{"compound": "indium gallium telluride (InGaTe5)", "space_group": "I-4", "method": "r2SCAN", "average volume per atom [Å³/atom]": 34.4}
{"compound": "Ca8SeSTe6", "space_group": "Pmm2", "method": "PET-MAD-S 1.6 (machine-learned potential)", "average volume per atom [Å³/atom]": 37.4}
{"compound": "AcSBr", "space_group": "P4/nmm", "system": "-1.2% [001] uniaxial strain", "method": "HSE06", "average volume per atom [Å³/atom]": 31.6}
{"compound": "LiRbTe", "space_group": "F-43m", "method": "r²SCAN+rVV10", "average volume per atom [Å³/atom]": 39.4}
{"compound": "barium cobalt boride (BaCo2B2)", "space_group": "I4/mmm", "method": "MACE-MPA-0 (machine-learned potential)", "average volume per atom [Å³/atom]": 15.6}
{"compound": "aluminum antimonide (AlSb)", "space_group": "F-43m", "system": "(001) plane strained biaxially by -3.6%", "expt.": "unstrained AlSb (F-43m): volume = 28.86 Å³/atom (diffraction)", "method": "PET-MAD-S 1.6 (machine-learned potential)", "average volume per atom [Å³/atom]": 28.4}
{"compound": "magnesium lead gallium oxide (MgPb3Ga4O10)", "space_group": "P1", "method": "PBEsol", "average volume per atom [Å³/atom]": 14.6}
{"compound": "Ti3HfCN3", "space_group": "I4mm", "method": "HSE06", "average volume per atom [Å³/atom]": 10.1}
{"compound": "intermetallic LaAgMg5", "space_group": "P4/mmm", "method": "WC", "average volume per atom [Å³/atom]": 25.1}
{"compound": "Sn2Se", "space_group": "P63/mmc", "method": "HISS", "average volume per atom [Å³/atom]": 26.1}
{"compound": "ordered Sn0.25Si0.75", "space_group": "Cmcm", "system": "(001) plane strained biaxially by -3%", "method": "PET-OMAD-S (machine-learned potential)", "average volume per atom [Å³/atom]": 22.4}
{"compound": "ordered Ga0.6Al0.4P", "space_group": "Imm2", "method": "r2SCAN", "average volume per atom [Å³/atom]": 20.4}
{"compound": "MgHg3Se3Te", "space_group": "Pmm2", "method": "rMS-RPBEl", "average volume per atom [Å³/atom]": 30.7}
{"compound": "iron arsenide (FeAs2)", "space_group": "I4/mcm", "expt.": "FeAs2 (Pnnm): volume = 15.24 Å³/atom (diffraction)", "method": "PET-OMat-S (machine-learned potential)", "average volume per atom [Å³/atom]": 15.0}
{"compound": "ordered Ta0.5Nb2.5V2", "space_group": "Amm2", "method": "HSE12", "remark": "doubtful: it relaxed to a cell whose proportions differ from the given one's by over 8%", "average volume per atom [Å³/atom]": 16.0}
{"compound": "intermetallic SrNiPtZn2", "space_group": "Cmcm", "method": "r2SCAN", "average volume per atom [Å³/atom]": 18.5}
{"compound": "intermetallic HfFeIrTl", "space_group": "F-43m", "method": "PBEsol", "average volume per atom [Å³/atom]": 16.1}
{"compound": "LaSiAl3", "space_group": "I4mm", "method": "PET-MAD-S 1.6 (machine-learned potential)", "average volume per atom [Å³/atom]": 19.9}
{"compound": "intermetallic Zr4HfRu", "space_group": "P4/mmm", "method": "LDA", "average volume per atom [Å³/atom]": 19.7}
{"compound": "ordered In0.5Ga0.5Te", "space_group": "I4/mcm", "system": "-0.5% [100] uniaxial strain", "method": "HSE06", "average volume per atom [Å³/atom]": 30.6}
{"compound": "Cs2ZnF5", "space_group": "P4/mmm", "system": "-1% biaxial strain in the (001) plane", "method": "HSE06", "average volume per atom [Å³/atom]": 21.6}
{"compound": "zirconium silicide (Zr2Si)", "space_group": "I4/mcm", "system": "(001) plane strained biaxially by -1.6%", "expt.": "unstrained Zr2Si (I4/mcm): volume = 19.39 Å³/atom (diffraction)", "method": "PET-OMat-S (machine-learned potential)", "average volume per atom [Å³/atom]": 19.1}
{"compound": "intermetallic TiIn3", "space_group": "I4/mmm", "method": "PBEsol", "average volume per atom [Å³/atom]": 20.5}
{"compound": "zinc blende GaN", "space_group": "F-43m", "system": "(110) plane strained biaxially by +2%", "expt.": "unstrained GaN (P63mc): volume = 11.52 Å³/atom (diffraction)", "method": "PET-OMat-S (machine-learned potential)", "average volume per atom [Å³/atom]": 12.1}